- In6Al2N7As (Cm), Pb substituting for In (site 5 of 6), substituted fraction x = 1/12: DFT-PBE lattice constant a 24.59 Å, lattice constant b 3.518 Å, lattice constant c 6.183 Å, mean distance from the doped site to its 4 nearest neighbours 2.332 Å, change in volume per atom 1.513 %
- Bi, (11-20) film, about 9 Å thick: DFT-PBEsol lattice constant a 4.673 Å, lattice constant b 7.836 Å, mean distance to the nearest neighbour 3.034 Å, height between the outermost atoms 6.553 Å
- cadmium diarsenide (I4_122): DFT-r2SCAN lattice constant a 8.051 Å, lattice constant c 4.712 Å, density 5.704 g/cm³, mean distance to the nearest neighbour 2.537 Å, mean distance from As to its 4 nearest neighbours 2.584 Å [lab value: a = 7.954, c = 4.678 Å, density = 5.8 g/cm³ (tetragonal)]
- Sn2CGe (Pmn2_1): DFT-PBEsol lattice constant a 3.888 Å, lattice constant b 7.987 Å, lattice constant c 5.510 Å